Calculated properties

PBEsol run on Cu₂ZnSnSe₂Te₂ in Fmm2 finished: cell volume per atom = 25.3 Å3/atom
EAM (force field) run on CoNi4Cu5 in C2/m finished: cell volume per atom = 11.4 Å3/atom
r²SCAN run on A15 Nb3Sn in Pm-3n finished: cell volume per atom = 18.6 Å3/atom [lab value: volume = 18.33 Å³/atom (diffraction)]
PBEsol run on Tl₂HgSnTe₄ in I4̄2m finished: cell volume per atom = 31.2 Å3/atom [lab value: volume = 31.54 Å³/atom (175 K, diffraction)]
r2SCAN+D3(BJ) run on ordered YInSe₀.₅S₂.₅ in Cm finished: cell volume per atom = 25.8 Å3/atom
PBEsol run on Ni5In3 in Cmmm finished: cell volume per atom = 13.7 Å3/atom
r²SCAN run on AgCuAl3 in P-3m1 finished: cell volume per atom = 16.1 Å3/atom
PBEsol run on NiCu₂Al in R3m finished: cell volume per atom = 11.9 Å3/atom
HSE06 run on PdSnS in P2₁3 finished: cell volume per atom = 19.3 Å3/atom
r²SCAN run on LaScNi4 in P6/mmm finished: cell volume per atom = 16.8 Å3/atom
PET-OMAD-S (machine-learned potential) run on W₄Os₈Ga₃Sn in I4/mmm finished: cell volume per atom = 14.6 Å3/atom
r²SCAN run on ordered BaCaZn₀.₅Cd₀.₅ in Pm finished: cell volume per atom = 41.0 Å3/atom